DFT results

trigonal tellurium (space group P3₁21) / r²SCANh / volume per atom 37 Å^3/atom; vs measured: volume = 33.94 Å³/atom (diffraction)
Ta3N5 (space group Cmcm) / r²SCAN / volume per atom 13 Å^3/atom; vs measured: volume = 12.73 Å³/atom (diffraction)
rocksalt rubidium chloride / LAK / volume per atom 35 Å^3/atom; vs measured: volume = 35.60 Å³/atom (diffraction)
stannite copper cadmium tin selenide (space group I4̄2m) / vdW-DF2 / volume per atom 28 Å^3/atom; vs measured: volume = 24.26 Å³/atom (diffraction)
iridium(IV) selenide (space group Pnma) / r²SCAN / volume per atom 20 Å^3/atom; vs measured: volume = 19.35 Å³/atom (diffraction)
Li2Mo2O5(SeO3)2 (space group Pmn21) / MS2 / volume per atom 13 Å^3/atom
defect chalcopyrite mercury indium selenide / r²SCAN0 / volume per atom 29 Å^3/atom; vs measured: volume = 28.00 Å³/atom (diffraction)
A15 Cr₃Ir / r²SCAN / volume per atom 13 Å^3/atom; vs measured: volume = 12.85 Å³/atom (diffraction)
Nb2 S11 Tl4 (space group P1̄) / revPBE+D3 (remark: D3 may have made this false; it relaxed far from the starting structure) / volume per atom 28 Å^3/atom; vs measured: volume = 25.44 Å³/atom (diffraction)
cubic Laves phase cerium dialuminide / revTPSS / volume per atom 20 Å^3/atom; vs measured: volume = 21.74 Å³/atom (diffraction)
Ba1 In2 O4 (space group P2₁/c) / optB88-vdW / volume per atom 15 Å^3/atom; vs measured: volume = 14.68 Å³/atom (diffraction)
delafossite PdCrO₂ / HSE / volume per atom 11 Å^3/atom